Relaxed structures from a DFT study of Zn on W's site in WO3 (P21/c)

They can include metastable forms and reference structures, such as a clean host or a free molecule. Learned potentials proposed many of the starting structures, and made any amorphous part.

A periodic cell (O120W39Zn, charge +1, atomic moments summing to 0.9 μB), relaxed in r2SCAN with forces of up to 0.15 eV/Å left:
160
Lattice="5.0934 -10.3897 7.7434 -10.3788 -5.1948 -7.7494 5.4774 -10.3897 -7.7316" pbc="T T T"
O -4.763 -15.56 -14.054
Zn -3.58 -14.05 -13.133
O -1.046 -16.517 -11.563
O -6.33 -11.299 -11.513
O -3.719 -14.891 -11.442
O -2.546 -12.847 -9.966
O 0.039 -18.408 -9.926
O -2.563 -18.009 -9.92
W 1.551 -14.232 -9.924
O -5.248 -13.188 -9.91
O 0.042 -13.202 -9.878
W -3.732 -14.208 -9.825
W -1.067 -22.006 -9.358
O -2.236 -20.617 -9.431
W -1.057 -16.82 -9.354
O 0.466 -15.812 -9.39
W -6.351 -11.604 -9.378
W -1.04 -11.616 -9.379
O -4.844 -10.582 -9.37
O -7.54 -10.226 -9.387
O -2.247 -10.248 -9.398
O -2.214 -15.435 -9.288
O 0.46 -10.587 -9.343
O -4.86 -15.791 -9.243
O 1.535 -19.171 -7.754
O -3.746 -13.899 -7.77
O -1.197 -22.38 -7.654
O -1.094 -17.292 -7.662
O 1.54 -13.976 -7.749
O -1.119 -12.052 -7.675
O 4.127 -12.078 -7.657
O -6.419 -12.03 -7.672
O -3.758 -8.752 -7.745
O -6.374 -6.855 -7.663
O -9.16 -5.915 -6.726
O -8.048 -5.28 -6.302
O -2.672 -15.783 -6.07
O -0.094 -15.416 -6.092
O 5.238 -15.423 -6.054
W -3.838 -14.397 -6.082
W 1.415 -14.438 -6.058
O -2.609 -10.585 -6.068
W -3.778 -9.22 -6.051
O -5.424 -4.952 -6.057
O 2.612 -20.979 -5.987
O -0.102 -20.521 -6.039
W 1.456 -19.582 -6.048
O 2.625 -15.783 -6.015
O 2.81 -10.471 -6.046
O 0.045 -10.259 -6.041
O -5.314 -10.199 -6.034
W 1.481 -9.135 -6.048
O 0.274 -23.074 -5.561
O -4.901 -12.798 -5.553
O -7.647 -7.882 -5.569
O 0.321 -7.613 -5.569
W -1.194 -22.103 -5.482
O -2.329 -18.382 -5.521
O 2.979 -18.382 -5.505
O 0.377 -17.97 -5.499
W -1.166 -17.01 -5.499
W 4.142 -16.994 -5.495
O -2.311 -13.195 -5.522
O 5.573 -12.87 -5.497
O 0.373 -12.835 -5.52
W -6.417 -11.781 -5.502
W -1.134 -11.822 -5.507
W 4.05 -11.841 -5.493
O -2.339 -7.972 -5.507
O 2.895 -7.909 -5.468
O -4.901 -7.604 -5.46
W -6.36 -6.605 -5.518
W -1.181 -6.562 -5.512
O 3.162 -23.554 -5.441
O 2.909 -13.186 -5.419
O -3.913 -14.679 -3.964
O 1.392 -19.827 -3.879
O 1.361 -14.677 -3.902
O 6.701 -14.62 -3.893
O -3.857 -9.469 -3.899
O 1.411 -9.447 -3.9
O -3.909 -4.238 -3.901
O 4.17 -21.689 -3.765
O 4.095 -16.565 -3.792
O -1.243 -16.549 -3.799
O -6.434 -11.405 -3.786
O -1.211 -11.4 -3.804
O 4.126 -11.312 -3.816
O -1.199 -6.172 -3.803
W -3.921 -14.295 -2.272
W 1.368 -19.414 -2.176
W 6.651 -19.409 -2.185
O -2.766 -18.024 -2.169
O 2.537 -18.031 -2.172
O 7.845 -18.039 -2.189
W 1.361 -14.213 -2.206
W 6.645 -14.197 -2.188
O -0.165 -13.209 -2.156
O 5.122 -13.18 -2.182
O 2.521 -12.835 -2.227
W -3.926 -9.035 -2.195
W 1.372 -9.018 -2.195
O -0.152 -8.009 -2.16
O -2.749 -7.655 -2.177
O 2.535 -7.631 -2.194
W 1.351 -3.831 -2.189
O -0.167 -2.804 -2.154
O -2.756 -2.443 -2.187
O -0.163 -18.385 -2.15
O 5.143 -18.384 -2.137
O -2.776 -12.91 -2.084
O -5.397 -13.255 -2.016
O 2.843 -15.431 -1.678
O 0.254 -10.599 -1.654
O -2.439 -10.272 -1.673
O 2.847 -10.246 -1.674
O 0.254 -5.409 -1.651
O -2.426 -5.048 -1.678
O 8.142 -20.632 -1.642
W -1.247 -16.833 -1.631
W 4.038 -16.802 -1.635
O -5.029 -15.789 -1.592
O 0.226 -15.787 -1.647
O 5.539 -15.776 -1.648
O -2.491 -15.444 -1.578
W -1.238 -11.628 -1.623
W 4.041 -11.62 -1.613
O -5.027 -10.61 -1.633
W -1.248 -6.438 -1.633
O 6.648 -19.13 -0.009
O 1.329 -13.969 -0.027
O 6.573 -13.934 -0.04
O 1.375 -8.746 -0.037
O 1.309 -3.576 -0.016
O 3.947 -17.205 0.072
O 3.906 -12.083 0.075
O -1.283 -12.007 0.089
O -1.32 -6.85 0.073
O 5.024 -10.196 1.645
O 2.376 -15.774 1.733
O 7.654 -15.73 1.693
O 4.974 -15.36 1.697
W 6.498 -14.351 1.667
W 1.236 -14.346 1.683
O 2.431 -10.579 1.718
O -0.244 -10.127 1.653
W 1.281 -9.159 1.666
O 2.47 -5.346 1.741
W 1.252 -3.996 1.688
O 2.802 -13.207 2.24
O 0.285 -12.715 2.19
O 5.468 -12.75 2.205
W 3.914 -11.782 2.24
O 2.793 -7.97 2.239
O 0.202 -7.584 2.214
W -1.288 -11.743 2.26
O 6.472 -14.616 3.846
O 1.207 -9.445 3.847
O 3.899 -11.349 3.946
W 3.823 -11.641 6.114

A periodic cell (O48W15Zn, atomic moments summing to 1.7 μB), relaxed in r2SCAN with forces of up to 0.43 eV/Å left:
64
Lattice="0 -10.3897 0 10.5708 0 0.0118 5.0934 -5.1948 7.7434" pbc="T T T"
O 9.448 -6.926 0.033
O 4.14 -1.592 0.006
O 9.18 -1.576 0.02
O 3.875 -6.803 0.066
O 2.496 -9.385 0.338
O 2.253 -10.384 1.031
O 7.731 -5.442 1.421
W 6.685 -3.999 1.597
W 1.151 -3.827 1.647
O 7.571 -10.575 1.734
O 10.225 -10.184 1.741
O 4.906 -10.149 1.72
W 6.472 -9.029 1.669
O 2.433 -5.227 1.742
O 5.087 -4.939 1.674
O 10.283 -4.95 1.709
O 2.714 -2.557 1.985
O 8.055 -8.001 2.086
O 5.437 -7.542 2.122
O 8.031 -2.815 2.13
W 4.114 -11.805 2.21
W 9.165 -11.543 2.199
W 9.222 -6.55 2.192
W 3.83 -6.447 2.22
O 10.663 -2.369 2.154
O 2.803 -7.881 2.335
O 10.733 -7.415 2.32
Zn 11.677 -9.01 2.361
O 5.518 -2.435 2.369
O 6.609 -4.417 3.71
O 6.472 -9.347 3.804
O 11.822 -4.075 3.799
O 3.824 -11.378 3.901
O 9.003 -6.149 3.895
O 3.953 -6.043 3.945
O 9.097 -11.35 3.953
O 11.885 -9.767 4.044
W 6.586 -4.008 5.389
O 4.968 -13.285 5.514
O 10.159 -13.172 5.547
W 6.413 -8.979 5.525
O 10.264 -8.038 5.502
O 4.911 -7.947 5.543
O 12.928 -7.627 5.488
W 11.695 -3.758 5.521
O 7.541 -12.884 5.624
O 12.876 -12.762 5.636
O 7.624 -7.63 5.597
W 11.958 -9.151 5.691
O 10.644 -5.388 5.909
W 3.982 -11.795 6.048
O 5.353 -10.609 5.976
O 7.887 -10.223 6.04
W 9.276 -6.591 5.993
O 7.954 -5.094 5.961
O 13.204 -4.988 6.026
W 9.09 -11.578 6.101
W 14.389 -6.356 6.065
O 10.586 -10.588 6.184
O 13.313 -10.257 6.221
O 5.363 -5.331 6.165
O 11.591 -13.989 7.669
O 6.308 -8.763 7.65
O 11.67 -8.649 7.652

A periodic cell (O48W15Zn, charge -1, atomic moments summing to 0.9 μB), relaxed in r2SCAN with forces of up to 0.23 eV/Å left:
64
Lattice="0 -10.3897 0 10.5708 0 0.0118 5.0934 -5.1948 7.7434" pbc="T T T"
O 3.741 -6.907 0.02
O 9.219 -1.557 0.021
O 2.527 -10.635 1.556
O 5.247 -10.286 1.622
Zn 1.335 -9.058 1.644
W 6.611 -9.059 1.632
O 7.662 -5.336 1.599
O 4.915 -5.047 1.568
O 10.276 -4.843 1.631
W 1.299 -3.89 1.611
O 8.041 -10.433 1.723
O 2.326 -5.436 1.721
O 5.423 -7.622 2.003
O 10.717 -7.427 2.041
W 6.351 -4.103 2.04
O 10.807 -2.207 1.971
W 3.867 -11.661 2.089
O 8.038 -7.881 2.137
W 9.26 -6.457 2.127
O 2.81 -2.838 2.14
O 5.471 -2.457 2.121
W 3.795 -6.648 2.179
W 9.114 -1.492 2.213
O 8.073 -2.874 2.251
O 2.808 -8.065 2.386
O 10.735 -9.619 3.226
O 3.87 -11.311 3.821
O 6.506 -9.392 3.755
O 6.411 -4.384 3.812
O 11.693 -4.141 3.762
O 9.223 -11.516 3.94
O 3.947 -6.186 3.879
O 9.186 -6.106 3.865
O 11.77 -9.826 4.051
O 4.841 -13.215 5.402
O 7.566 -12.808 5.402
O 12.84 -12.77 5.466
W 6.49 -9.023 5.477
O 10.18 -8.064 5.501
O 7.586 -7.59 5.46
O 12.857 -7.597 5.54
W 11.758 -3.829 5.492
O 4.903 -8.043 5.564
O 10.177 -13.255 5.657
W 6.397 -14.117 5.778
O 7.936 -10.243 5.938
O 13.262 -5.013 5.903
W 14.399 -11.593 5.973
O 5.346 -10.6 5.958
O 13.219 -10.201 6.014
W 11.713 -8.92 5.991
W 9.129 -6.394 5.979
W 14.444 -6.438 6.027
O 5.365 -5.454 6.027
O 10.676 -5.427 5.996
O 7.971 -5.013 6
W 9.126 -11.663 6.074
O 10.579 -10.637 6.247
O 6.317 -13.904 7.513
O 11.816 -14.009 7.64
O 6.495 -8.802 7.62
O 14.346 -11.994 7.68
O 11.684 -8.708 7.746
O 9.102 -6.855 7.68

A periodic cell (O48W15Zn, charge +1, atomic moments summing to 0.9 μB), relaxed in r2SCAN with forces of up to 0.56 eV/Å left:
64
Lattice="0 -10.3897 0 10.5708 0 0.0118 5.0934 -5.1948 7.7434" pbc="T T T"
O 9.045 -6.731 0.038
O 1.358 -8.583 0.123
O 3.833 -6.926 0.076
O 3.888 -1.592 0.074
O 9.169 -1.646 0.094
O 0.768 -7.472 0.447
O 4.947 -4.982 1.53
O 2.34 -10.734 1.708
O 5.105 -10.234 1.696
W 6.572 -9.189 1.686
O 10.299 -5.01 1.66
W 1.285 -4.033 1.686
W 6.328 -3.883 1.7
O 7.901 -10.593 1.766
O 10.832 -7.631 1.779
O 2.399 -5.482 1.807
O 7.583 -5.454 1.883
O 10.765 -2.329 2.033
O 5.583 -7.572 2.079
O 5.492 -2.362 2.108
W 3.728 -11.703 2.18
O 8.158 -8.058 2.216
W 9.019 -6.461 2.159
O 2.818 -2.895 2.245
Zn 12.027 -9.178 2.286
W 3.966 -6.641 2.258
W 9.088 -1.605 2.257
O 2.992 -8.073 2.44
O 8.082 -3.028 2.408
O 6.474 -9.435 3.829
O 6.271 -4.289 3.796
O 11.679 -4.234 3.823
O 9.257 -11.48 3.93
O 3.881 -11.392 3.916
O 9.291 -6.277 3.893
O 11.43 -9.534 4.009
O 4.072 -6.163 3.954
O 7.549 -12.856 5.464
O 12.852 -12.829 5.501
O 7.569 -7.618 5.525
O 12.851 -7.63 5.498
W 11.823 -3.917 5.546
W 6.401 -3.842 5.482
W 6.56 -9.116 5.554
O 10.19 -13.272 5.682
O 4.869 -13.245 5.696
W 11.683 -8.992 5.665
O 4.911 -8.055 5.681
O 10.121 -8.033 5.776
O 13.216 -5.095 5.949
O 7.927 -10.299 5.962
O 13.18 -10.22 5.97
O 7.861 -5.03 6.023
W 9.196 -11.758 6.122
W 14.357 -11.601 6.05
O 5.293 -10.612 6.077
W 14.494 -6.535 6.111
W 9.09 -6.421 6.103
O 10.575 -5.409 6.095
O 5.323 -5.392 6.21
O 10.576 -10.635 6.262
O 11.799 -14.068 7.709
O 6.522 -8.883 7.712
O 11.82 -8.781 7.746

A periodic cell (O48W15Zn, charge +1, net moment 1 μB), relaxed in HSE06 with forces of up to 0.17 eV/Å left:
64
Lattice="0 -10.3897 0 10.5708 0 0.0118 5.0934 -5.1948 7.7434" pbc="T T T"
O 3.813 -6.769 0.017
O 4.095 -1.564 0.029
O 9.373 -6.801 0.056
O 1.243 -11.007 0.938
O 10.747 -10.304 1.347
O 2.326 -10.426 1.383
O 7.739 -5.288 1.536
O 5.048 -4.932 1.538
W 6.489 -9.007 1.642
W 6.543 -3.988 1.605
W 1.182 -3.884 1.636
O 7.858 -10.402 1.704
O 5.059 -10.176 1.712
O 10.314 -4.96 1.723
O 2.437 -5.261 1.766
O 5.467 -7.499 2.018
O 2.719 -2.626 2.042
O 7.999 -7.872 2.122
O 10.633 -2.392 2.09
W 4.025 -11.781 2.173
W 9.079 -11.74 2.176
W 3.864 -6.465 2.194
W 9.199 -6.514 2.242
O 2.906 -7.904 2.27
O 10.645 -7.471 2.295
O 7.978 -2.716 2.282
O 5.446 -2.423 2.293
Zn 11.867 -8.861 2.363
O 6.522 -4.369 3.724
O 9.227 -11.285 3.849
O 6.465 -9.275 3.783
O 11.765 -4.055 3.796
O 3.814 -11.352 3.851
O 3.982 -6.064 3.891
O 9.016 -6.097 3.935
O 11.719 -9.693 4.059
W 6.586 -3.936 5.393
O 7.657 -12.898 5.467
W 6.426 -8.947 5.494
O 12.974 -7.68 5.453
W 11.713 -3.737 5.504
O 10.265 -13.036 5.57
O 12.983 -12.836 5.599
O 4.961 -7.88 5.57
O 10.299 -7.896 5.585
O 7.655 -7.631 5.608
O 5.07 -13.17 5.662
W 11.905 -9.104 5.676
O 7.82 -10.268 5.936
O 5.265 -10.499 5.958
W 9.234 -6.509 6.038
O 10.515 -5.243 5.956
O 13.101 -5.078 5.958
W 14.527 -11.722 6.097
W 9.092 -11.543 6.085
W 14.383 -6.347 6.054
O 5.245 -5.249 6.106
O 7.809 -5.061 6.121
O 10.497 -10.457 6.24
O 13.201 -10.29 6.179
O 11.671 -13.979 7.666
O 6.366 -8.809 7.664
O 11.724 -8.582 7.706
O 14.248 -6.763 7.747

A periodic cell (O48W15Zn, net moment 2 μB), relaxed in HSE06 with forces of up to 0.38 eV/Å left:
64
Lattice="0 -10.3897 0 10.5708 0 0.0118 5.0934 -5.1948 7.7434" pbc="T T T"
O 3.83 -6.849 0.016
O 4.032 -1.553 0.038
O 9.311 -6.678 0.076
O 9.88 -9.255 0.349
O 10.4 -9.945 1.161
O 5.016 -4.99 1.454
W 6.463 -3.965 1.598
O 2.588 -10.566 1.746
W 6.596 -9.072 1.677
O 7.705 -5.301 1.724
W 1.301 -3.908 1.657
O 7.923 -10.518 1.778
O 5.228 -10.234 1.758
O 2.438 -5.349 1.783
O 10.348 -4.909 1.773
O 5.533 -7.546 2.011
O 10.761 -2.254 1.973
O 8.098 -7.919 2.15
O 5.5 -2.437 2.09
W 3.876 -11.682 2.201
O 10.727 -7.506 2.232
W 3.957 -6.519 2.192
W 9.275 -6.505 2.244
O 2.801 -2.788 2.151
W 9.099 -1.497 2.232
Zn 12.044 -9.028 2.297
O 2.953 -7.918 2.297
O 8.069 -2.877 2.365
O 6.351 -4.303 3.746
O 6.549 -9.308 3.812
O 11.767 -4.074 3.823
O 3.949 -11.465 3.945
O 9.296 -11.431 3.907
O 4.079 -6.117 3.89
O 11.586 -9.656 4.03
O 9.119 -6.133 3.96
O 12.965 -7.695 5.411
W 6.494 -3.885 5.405
O 7.679 -12.934 5.456
W 6.521 -9.017 5.528
W 11.81 -3.81 5.541
O 13.023 -12.876 5.616
W 11.743 -8.996 5.632
O 4.977 -7.996 5.599
O 10.258 -7.925 5.63
O 7.661 -7.63 5.611
O 10.315 -13.139 5.666
O 5.076 -13.22 5.801
O 7.914 -10.303 5.927
O 13.193 -5.136 5.915
O 5.354 -10.551 5.992
O 13.228 -10.271 6.047
W 14.452 -6.469 6.04
O 10.58 -5.307 6.017
W 9.164 -11.638 6.089
W 14.455 -11.584 6.101
W 9.146 -6.386 6.087
O 5.33 -5.381 6.098
O 7.847 -5.037 6.136
O 10.559 -10.539 6.248
O 11.816 -14.066 7.693
O 6.478 -8.857 7.677
O 11.83 -8.696 7.661
O 14.256 -6.819 7.743

A periodic cell (O48W15Zn, charge -1, net moment 1 μB), relaxed in HSE06 with forces of up to 0.14 eV/Å left:
64
Lattice="0 -10.3897 0 10.5708 0 0.0118 5.0934 -5.1948 7.7434" pbc="T T T"
O 3.916 -6.832 0.016
O 4.067 -1.587 0.014
O 9.336 -6.704 0.076
O 10.011 -9.439 0.428
O 10.356 -10.147 1.461
O 5.037 -4.99 1.544
W 6.477 -3.929 1.6
O 2.607 -10.594 1.673
O 7.844 -10.506 1.736
W 6.621 -9.129 1.66
O 2.447 -5.364 1.72
O 7.722 -5.256 1.687
W 1.328 -3.946 1.653
O 5.194 -10.227 1.766
O 10.355 -4.92 1.778
O 8.052 -7.886 2.134
O 5.501 -7.575 2.079
O 2.817 -2.809 2.144
O 5.5 -2.416 2.115
O 10.79 -2.318 2.075
W 9.209 -11.807 2.201
W 3.874 -11.684 2.203
Zn 11.939 -9.1 2.169
O 2.867 -7.923 2.207
W 3.964 -6.584 2.191
W 9.255 -6.5 2.25
O 8.079 -2.762 2.209
O 10.688 -7.491 2.298
O 6.565 -9.322 3.824
O 6.451 -4.248 3.754
O 11.819 -4.12 3.834
O 3.898 -11.436 3.946
O 9.265 -11.378 3.899
O 4.005 -6.153 3.895
O 11.708 -9.641 4.021
O 9.061 -6.101 3.962
W 6.484 -3.872 5.427
O 7.659 -12.907 5.549
W 6.493 -9.004 5.53
O 12.967 -7.658 5.461
W 11.787 -3.798 5.542
O 10.294 -13.134 5.597
O 12.992 -12.85 5.631
W 11.748 -8.974 5.615
O 4.974 -7.989 5.575
O 10.257 -7.92 5.554
O 7.654 -7.625 5.621
O 5.043 -13.217 5.733
O 5.362 -10.562 5.986
O 7.926 -10.28 5.971
W 14.442 -6.429 6.045
O 5.367 -5.389 6.039
O 10.593 -5.315 5.998
O 13.209 -5.099 5.964
W 9.16 -11.612 6.078
W 14.444 -11.581 6.107
O 13.245 -10.247 6.098
W 9.136 -6.381 6.07
O 10.581 -10.536 6.191
O 7.871 -5.021 6.167
O 11.747 -8.686 7.641
O 11.746 -14.034 7.679
O 6.449 -8.834 7.675
O 14.317 -6.837 7.737

A periodic cell (O48W15Zn, charge -2), relaxed in HSE06 with forces of up to 0.13 eV/Å left:
64
Lattice="0 -10.3897 0 10.5708 0 0.0118 5.0934 -5.1948 7.7434" pbc="T T T"
O 9.296 -1.407 0.025
O 3.72 -6.874 0.106
O 2.636 -10.576 1.569
O 7.758 -5.208 1.589
O 5.026 -5.064 1.645
W 1.301 -3.879 1.641
O 5.311 -10.301 1.651
Zn 1.278 -9.083 1.733
W 6.633 -9.073 1.662
O 10.325 -4.834 1.654
O 8.086 -10.339 1.841
O 2.387 -5.363 1.795
O 5.401 -7.665 2.012
O 10.686 -7.381 2.029
W 6.419 -4.022 1.979
O 5.487 -2.424 1.968
O 10.825 -2.227 2.022
W 3.886 -11.671 2.09
O 7.997 -7.793 2.146
W 9.244 -6.434 2.142
O 2.822 -2.8 2.143
O 8.107 -2.655 2.102
W 3.816 -6.649 2.199
W 9.232 -11.737 2.343
O 2.76 -8.002 2.378
O 10.555 -9.9 2.941
O 3.946 -11.375 3.821
O 6.491 -9.357 3.801
O 6.493 -4.186 3.755
O 11.659 -4.085 3.806
O 3.954 -6.223 3.89
O 9.181 -6.092 3.871
O 11.515 -9.918 4.022
O 9.167 -11.677 4.081
O 10.197 -8.022 5.442
O 4.853 -13.218 5.464
O 12.873 -12.824 5.513
W 6.476 -9.018 5.513
O 12.902 -7.68 5.539
O 7.615 -7.637 5.5
W 11.74 -3.817 5.528
O 7.556 -12.871 5.587
O 4.929 -8.046 5.64
W 6.368 -14.191 5.829
O 10.2 -13.257 5.801
W 11.674 -9.014 5.82
O 13.197 -10.273 5.881
O 5.33 -5.473 5.881
O 13.208 -5.065 5.889
W 14.417 -11.609 5.972
O 5.334 -10.591 5.977
O 7.897 -10.283 5.97
W 14.389 -6.457 6.033
W 9.14 -6.407 5.97
O 10.651 -5.415 6.002
O 7.933 -5.071 5.966
W 9.071 -11.679 6.155
O 10.506 -10.657 6.279
O 6.246 -14.069 7.552
O 11.664 -8.82 7.591
O 11.872 -14.052 7.684
O 14.32 -11.932 7.679
O 6.513 -8.811 7.66
O 9.101 -6.839 7.659

A periodic cell (O48W15Zn, charge -3, net moment 1 μB), relaxed in HSE06 with forces of up to 0.16 eV/Å left:
64
Lattice="0 -10.3897 0 10.5708 0 0.0118 5.0934 -5.1948 7.7434" pbc="T T T"
O 9.302 -1.403 0.033
O 3.724 -6.873 0.13
O 2.623 -10.58 1.555
O 5.295 -10.28 1.644
O 7.751 -5.211 1.587
O 10.323 -4.824 1.645
W 1.305 -3.869 1.648
W 6.632 -9.062 1.669
O 5.019 -5.05 1.662
O 8.064 -10.344 1.834
Zn 1.283 -9.071 1.752
O 2.382 -5.366 1.804
O 5.41 -7.644 2.026
O 10.696 -7.367 2.045
W 6.422 -4.009 1.983
O 5.493 -2.407 1.976
O 10.832 -2.223 2.023
W 3.888 -11.66 2.079
O 8.009 -7.794 2.138
W 9.246 -6.422 2.134
O 2.833 -2.8 2.135
O 8.111 -2.657 2.079
W 3.818 -6.639 2.208
W 9.232 -11.73 2.327
O 2.776 -8.006 2.392
O 10.525 -9.907 2.901
O 6.511 -4.168 3.748
O 3.935 -11.363 3.805
O 6.494 -9.357 3.789
O 11.666 -4.08 3.797
O 3.942 -6.218 3.9
O 9.164 -6.071 3.854
O 11.488 -9.933 3.983
O 9.161 -11.677 4.057
O 10.254 -7.969 5.427
O 4.932 -13.152 5.476
O 12.906 -12.833 5.517
W 6.483 -9.09 5.516
O 7.65 -7.654 5.501
W 11.754 -3.885 5.53
O 7.595 -12.882 5.6
O 12.917 -7.689 5.59
O 4.991 -7.98 5.655
O 10.258 -13.198 5.819
W 11.644 -9.119 5.846
W 6.377 -14.279 5.868
O 13.176 -10.269 5.857
O 5.275 -5.402 5.872
O 13.199 -5.058 5.892
W 14.39 -11.67 5.961
O 5.292 -10.539 5.953
O 7.889 -10.287 5.969
W 9.118 -6.479 5.956
W 14.345 -6.54 6.033
O 10.611 -5.373 5.975
O 7.919 -5.078 5.964
W 9.033 -11.763 6.154
O 10.449 -10.612 6.256
O 6.268 -14.052 7.58
O 11.651 -8.839 7.607
O 11.872 -14.043 7.694
O 14.324 -11.919 7.683
O 6.525 -8.809 7.671
O 9.116 -6.839 7.663

A periodic cell (O48W15Zn, charge -4), relaxed in HSE06 with forces of up to 0.41 eV/Å left:
64
Lattice="0 -10.3897 0 10.5708 0 0.0118 5.0934 -5.1948 7.7434" pbc="T T T"
O 3.951 -6.796 0.013
O 9.269 -6.8 0.015
O 6.593 -3.62 0.018
O 3.977 -1.602 0.008
O 2.467 -10.695 1.662
O 7.672 -10.567 1.749
O 10.196 -10.251 1.67
O 5.047 -10.183 1.736
W 6.549 -9.179 1.671
Zn 1.275 -9.116 1.653
O 2.431 -5.383 1.706
O 7.743 -5.322 1.748
O 5.061 -5.01 1.738
O 10.343 -4.992 1.725
W 1.284 -3.982 1.669
W 6.549 -3.896 1.793
O 8.03 -7.975 2.144
O 8.038 -2.703 2.14
O 5.389 -2.389 2.124
W 3.802 -11.7 2.199
W 9.327 -11.682 2.205
O 2.857 -7.948 2.162
O 5.491 -7.588 2.154
O 10.677 -7.526 2.162
W 3.95 -6.6 2.211
W 9.22 -6.579 2.212
O 2.77 -2.857 2.204
O 10.756 -2.444 2.174
O 6.503 -9.383 3.848
O 9.253 -11.364 3.944
O 3.818 -11.341 3.931
O 3.882 -6.209 3.931
O 9.154 -6.222 3.938
O 11.785 -4.219 3.862
O 6.51 -4.144 3.855
O 11.787 -9.464 3.979
O 4.86 -13.161 5.481
O 7.639 -12.747 5.485
W 6.46 -9.005 5.55
O 10.216 -13.213 5.606
O 12.868 -12.807 5.59
W 11.729 -9.008 5.628
O 4.929 -8.024 5.589
O 10.192 -8.008 5.608
O 7.596 -7.621 5.584
O 12.895 -7.612 5.613
W 11.743 -3.817 5.561
W 6.437 -14.12 5.677
O 5.356 -10.588 6.032
O 7.948 -10.212 6.02
O 5.323 -5.416 5.976
O 10.648 -5.4 6.04
O 7.975 -5.048 5.97
O 13.229 -5.024 6.033
W 9.121 -11.614 6.051
W 14.426 -11.605 6.055
O 10.618 -10.604 6.108
O 13.238 -10.236 6.093
W 9.135 -6.401 6.052
W 14.416 -6.415 6.054
O 6.418 -13.962 7.443
O 11.692 -14.022 7.69
O 6.425 -8.815 7.691
O 14.36 -6.81 7.753

A periodic cell (O48W15Zn, charge -3, net moment 1 μB), relaxed in HSE06 with forces of up to 0.21 eV/Å left:
64
Lattice="0 -10.3897 0 10.5708 0 0.0118 5.0934 -5.1948 7.7434" pbc="T T T"
O 3.993 -6.778 0.033
O 9.238 -1.623 0.012
O 2.489 -10.689 1.67
O 10.205 -10.276 1.694
O 5.055 -10.196 1.744
W 6.551 -9.187 1.669
O 2.443 -5.378 1.73
O 7.726 -5.309 1.688
O 5.076 -4.988 1.698
O 10.341 -4.999 1.72
W 1.284 -3.995 1.668
W 6.558 -3.871 1.654
O 7.678 -10.573 1.759
Zn 1.279 -9.117 1.803
O 8.021 -7.969 2.144
O 8.025 -2.732 2.117
O 5.417 -2.408 2.106
W 3.805 -11.713 2.193
W 9.315 -11.695 2.215
O 2.874 -7.908 2.197
O 5.503 -7.586 2.158
O 10.653 -7.523 2.194
W 3.986 -6.572 2.229
W 9.2 -6.568 2.21
O 2.772 -2.855 2.205
O 10.741 -2.458 2.179
O 6.513 -4.191 3.831
O 3.834 -11.374 3.932
O 11.793 -9.486 3.936
O 6.495 -9.383 3.855
O 9.112 -6.186 3.933
O 11.774 -4.213 3.868
O 9.197 -11.423 3.963
O 3.968 -6.165 3.956
O 4.877 -13.188 5.488
O 10.207 -7.989 5.548
O 12.92 -7.6 5.543
W 6.41 -3.78 5.535
O 10.199 -13.212 5.612
O 7.581 -12.815 5.631
O 12.864 -12.811 5.593
W 6.465 -9.015 5.559
W 11.739 -8.974 5.568
O 4.952 -7.992 5.611
O 7.614 -7.641 5.584
W 11.735 -3.82 5.566
O 5.343 -10.592 6.026
O 7.94 -10.245 6.017
W 9.121 -6.395 6.048
O 10.634 -5.395 6.033
O 7.94 -5.051 5.992
O 13.228 -5.032 6.027
W 9.154 -11.606 6.073
W 14.405 -11.593 6.053
O 10.623 -10.584 6.08
O 13.234 -10.222 6.068
W 14.422 -6.407 6.068
O 5.338 -5.353 6.101
O 6.385 -13.96 7.564
O 11.689 -14.033 7.689
O 14.351 -11.992 7.75
O 6.432 -8.827 7.694
O 11.689 -8.76 7.662
O 9.078 -6.809 7.741

A periodic cell (O48W15Zn, charge +2), relaxed in HSE06 with forces of up to 0.24 eV/Å left:
64
Lattice="0 -10.3897 0 10.5708 0 0.0118 5.0934 -5.1948 7.7434" pbc="T T T"
O 3.784 -6.753 0.004
O 9.15 -1.558 0.017
O 9.424 -6.789 0.065
O 4.139 -1.533 0.056
O 1.008 -10.935 0.969
O 2.112 -10.483 1.315
O 10.611 -10.148 1.329
O 7.711 -5.374 1.5
O 5.02 -4.929 1.539
W 6.549 -4.048 1.609
W 1.183 -3.851 1.644
O 7.759 -10.51 1.729
O 5.035 -10.159 1.725
W 6.464 -8.96 1.656
O 2.395 -5.282 1.788
O 10.277 -4.86 1.76
O 5.483 -7.465 1.989
O 2.793 -2.63 2.007
O 10.764 -2.224 2.029
O 8.068 -7.944 2.106
W 4.141 -11.822 2.182
W 8.994 -11.761 2.158
O 2.97 -7.967 2.205
W 3.822 -6.452 2.175
W 9.197 -6.51 2.242
O 10.713 -7.355 2.285
O 8.084 -2.856 2.292
O 5.563 -2.435 2.356
Zn 11.885 -8.756 2.482
O 6.541 -4.443 3.719
O 3.846 -11.377 3.84
O 9.222 -11.314 3.823
O 6.461 -9.234 3.773
O 11.77 -3.985 3.782
O 3.949 -6.098 3.878
O 8.986 -6.112 3.93
O 11.715 -9.724 4.059
O 7.691 -12.928 5.416
W 6.612 -3.96 5.377
W 6.432 -8.932 5.491
O 12.976 -7.713 5.467
W 11.724 -3.721 5.502
O 10.292 -13.008 5.593
O 13.019 -12.851 5.622
O 4.965 -7.869 5.584
O 10.314 -7.881 5.603
O 7.669 -7.632 5.633
O 5.113 -13.172 5.669
W 11.921 -9.146 5.695
O 5.259 -10.483 5.946
O 7.797 -10.286 5.9
O 10.497 -5.218 5.926
O 13.078 -5.101 5.937
W 14.569 -11.743 6.101
W 9.08 -11.541 6.073
W 9.255 -6.512 6.052
W 14.368 -6.354 6.052
O 5.222 -5.246 6.101
O 10.473 -10.436 6.242
O 13.196 -10.319 6.187
O 7.788 -5.071 6.173
O 11.688 -13.995 7.676
O 6.379 -8.82 7.667
O 11.734 -8.604 7.727
